Computed values

Compound, Space group, Theory, Remark, Result, experiment
AlB2-type TaB2, P6/mmm, vdW-DF2, -, isotropic modulus of rigidity 150 GPa; polycrystalline elastic modulus E 380 GPa; isotropic transverse contraction ratio 0.266; elastic constant C11 538 GPa; elastic constant C12 119 GPa; elastic constant C13 216 GPa, "shear modulus = 228 GPa (powder), Young's modulus = 551 GPa (powder)"
Hf₃Ge₂, P4/mbm, revPBE+D3, -, average volume per atom 18 A^3/atom, -
LiBa₄Ga₅Se₁₂, P-42₁c, vdW-DF3-opt2, -, cell length a 13.646 angstrom; unit cell dimension c 6.521 angstrom, "a = 13.591, c = 6.515 Å (93 K, diffraction)"
Ba, Im-3m, RPBE, -, bulk elastic modulus 8 GPa, bulk modulus = 10.5 GPa (isothermal)
monoclinic Ga₂S₃, -, GGA-PBE, without LO-TO splitting, maximum zone-center phonon frequency (no LO-TO splitting) 383 cm-1, "highest zone-centre phonon = 411 cm⁻¹ (powder, infrared spectroscopy)"
CaTaO₂N, Pmc2₁, HSE06 hybrid DFT, -, theoretical band-gap energy 2.8 eV, "CaTaO2N (perovskite, Pnma): band gap = 2.4 eV"
NdAlGe, I41md, vdW-DF2, -, average volume per atom 24 A^3/atom, -
omeiite (OsAs₂), -, RPBE, -, ΔEf -0.1 eV per atom, -
PbFCl-type BaClF, -, RPBE, -, bulk elastic modulus 33 GPa, bulk modulus = 62 GPa
Na₃Li(SO₄)₂·6H₂O, R3c, GGA-PBEsol, -, bulk elastic modulus 32 GPa, -
A15 V₃Ir, -, GGA-PBEsol, -, ΔEf -0.5 eV per atom, -
InI, Cmcm, GGA-PBEsol, "of the electrons alone, at long wavelengths", refractive index (RI) 3.34; double refraction 0.348, -